Computed values

CoTiO3 (R-3), on the r2SCAN+rVV10 structure
functional: HSE06
remark: on the structure from r²SCAN+rVV10, of the electrons alone, at long wavelengths
refraction index: 2.30
n_max − n_min: 0.176

V₂AlC MAX phase (No. 194)
functional: revPBE
speed of sound for longitudinal waves: 8.39 km/s
S-wave velocity V_S: 5.19 km/s
Debye temperature T_D: 740 K
measured: longitudinal speed of sound = 7.989 km/s (polycrystal, ultrasonic speeds of sound), transverse speed of sound = 4.913 km/s (polycrystal, ultrasonic speeds of sound), Debye temperature = 681 K (211 MAX phase, calorimetric)

pseudo-hollandite TlCr₅Se₈
functional: GGA-PBEsol
spin magnetic moment μ_S on the chromium atom: 2.57 μB

hcp Tc (No. 194)
functional: r2SCAN+D4
polycrystalline shear modulus G: 134 GPa
isotropic modulus of elasticity E: 354 GPa
effective isotropic Poisson ratio: 0.318
c11: 516 GPa
c12: 259 GPa
c13: 196 GPa
measured: shear modulus = 123 GPa (hcp, polycrystal, 298 K), Young's modulus = 328 GPa (hcp, polycrystal, 78 K), Poisson's ratio = 0.31 (hcp)

half-Heusler HfCoSb
functional: PBE0
cell volume per atom: 18.1 Å³ per atom

wolframite-type ZnWO₄
functional: PET-OMAD, harmonic, on a structure that the potential relaxed and DFT didn't
remark: without LO-TO splitting
ω_max(Γ): 876 1/cm
measured: highest zone-centre phonon = 906 cm⁻¹ (Raman spectroscopy)

C15 ErPt₂
functional: rev-vdW-DF2
cell volume per atom: 18.4 Å³ per atom
measured: volume = 18.11 Å³/atom (diffraction)

Ga₂Sn₂S₅ (No. 33), using the r²SCAN-relaxed structure
functional: G0W0@r2SCAN
calculated energy gap: 2.65 eV
measured: Ga2Sn2S5 (orthorhombic): band gap = 2.14 eV

Heusler Ru₂MnGe
functional: rVV10
lattice constant a: 6.042 Å
measured: a = 5.985 Å (L21, 298 K)

corundum-type Mg₄Nb₂O₉
functional: r2SCAN+D3
lattice constant a: 5.141 Å
unit-cell edge length c: 13.949 Å
measured: a = 5.171 Å (Nb2Mn4O9 type)

K₄Ge(P₂S₆)₂ (No. 15)
functional: HSE06+D3
cell volume per atom: 24.2 Å³ per atom
measured: volume = 25.91 Å³/atom (293 K, diffraction)

phenakite-type Li₂BeF₄
functional: SCAN
formation energy from the elements: -3.36 eV/atom
measured: formation enthalpy = -2274 kJ/mol (298 K)

α-Na₂MoO₄
functional: LAK
lattice constant a: 9.027 Å
measured: a = 9.108 Å (spinel, 298 K)

Zn2SiO4 (R-3)
functional: PBE+D3
formation energy from the elements: -2.04 eV/atom
measured: formation enthalpy = -1636.5 kJ/mol (willemite, 298 K)

euclase (BeAlSiO₄(OH))
functional: revTPSS
formation energy from the elements: -2.58 eV/atom
measured: formation enthalpy = -2533 kJ/mol (euclase, 298 K)

Ag₇PbP₃S₁₂ (No. 14)
functional: revPBE
remark: it relaxed far from the starting structure
lattice constant a: 11.152 Å
lattice constant b: 10.381 Å
unit-cell edge length c: 22.632 Å
beta: 120.11 degrees

tetragonal Mn2Sb (P4/nmm)
functional: PET-OMat (a learned potential that was trained on PBE), at its own relaxed structure and not DFT's
formation energy from the elements: 0.11 eV/atom
measured: formation enthalpy = -7.8 kcal/mol (298 K)

Tm₂CdS₄ (No. 227)
functional: revTPSS
cell volume per atom: 24.6 Å³ per atom

Re₂Al (No. 139)
functional: MS2
lattice constant a: 2.968 Å
unit-cell edge length c: 9.557 Å
measured: a = 2.98, c = 9.58 Å (powder)

CdCl2-type NiI2 (R-3m)
functional: LDA
spin magnetic moment μ_S on the nickel atom: 0.91 μB
measured: ordered moment = 1.6 μB (for Ni, 4.2 K, neutron diffraction)

rock-salt LiI
functional: r2SCAN+D3
high-frequency dielectric constant: 3.89
measured: electronic permittivity = 3.8 (tabulated)

K3YF6 (P21/c)
functional: r²SCAN
lattice constant a: 6.291 Å
lattice constant b: 6.570 Å
unit-cell edge length c: 10.805 Å
beta: 124.17 degrees
measured: a = 6.338, b = 6.543 Å (single crystal, single-crystal X-ray diffraction, on the paper's own axes)

graphite (C) (No. 194)
functional: r2SCAN+D3
lattice constant a: 2.455 Å
unit-cell edge length c: 6.732 Å
measured: a = 2.464, c = 6.711 Å (hexagonal graphite, neutron diffraction)

rutile-type MgH₂
functional: r²SCAN
formation energy from the elements: -0.27 eV/atom
measured: formation enthalpy = -74.5 kJ/mol, or -0.257 eV/atom (rutile type, 298 K)

zircon-type YCrO₄
functional: vdW-DF3-opt2
spin magnetic moment μ_S on the chromium atom: 0.74 μB

Cr₂GeC MAX phase
functional: HSEsol
remark: in its own antiferromagnetic order
magnetic moment: 0.00 Bohr magnetons per atom

tetragonal LaC₂ (No. 139)
functional: HSE06+D3
lattice constant a: 3.888 Å
unit-cell edge length c: 6.502 Å
measured: a = 3.93, c = 6.57 Å (CaC2 type)

defect chalcopyrite HgIn₂Se₄
functional: optB88-vdW
lattice constant a: 5.936 Å
unit-cell edge length c: 11.719 Å
measured: a = 5.764, c = 11.8 Å

covellite CuS
functional: GGA-PBE
formation energy from the elements: -0.20 eV/atom
measured: formation enthalpy = -0.275 eV/atom (298 K)

CsB₃O₅ (No. 19)
functional: r²SCAN
lattice constant a: 6.047 Å
lattice constant b: 8.480 Å
unit-cell edge length c: 9.599 Å
measured: a = 6.213, b = 8.521, c = 9.17 Å (diffraction, on the paper's own axes)

C40 TaSi₂
functional: r2SCAN, corrected for spin-orbit coupling
formation energy from the elements: -0.46 eV/atom
measured: formation enthalpy = -28 kcal/mol (298 K)

EuF₂ (No. 225)
functional: HSEsol
remark: without LO-TO splitting
ω_max(Γ): 288 1/cm